We ran r2SCAN+U on Na12Co4(CO3)4(PO4)3(SeO4) (space group #1) and found that its bulk modulus is 65 GPa.
We ran DFT-r2SCAN on the Li-Co-Ga compound LiCoGa5 (space group #127) and found that its bulk modulus is 85 GPa.
We ran DFT-r2SCAN on LaBi2O4I (space group #123) and found that its bulk modulus is 66 GPa.
When La2Sn2O7 (lanthanum tin oxide) (space group #11) is calculated with r2SCAN+rVV10, the bulk modulus is 61 GPa. Experiment gives La2Sn2O7 (Fd-3m) a bulk modulus of 183 GPa (powder, synchrotron XRD in diamond anvil cell).
When Zr5FeSb3 (space group P63/mcm) is calculated with DFT-r2SCAN, the bulk modulus is 120 GPa.
When TiS3 (titanium sulfide) (space group #11) (no spin) is calculated with r2SCAN+rVV10, the bulk modulus is 44 GPa.
We ran DFT-r2SCAN on Cu16Fe7ScSn8Se32 (space group #121) and found that its bulk modulus is 63 GPa.
When KAlSb4 (space group Pnma) is calculated with DFT-r2SCAN, the bulk modulus is 24 GPa.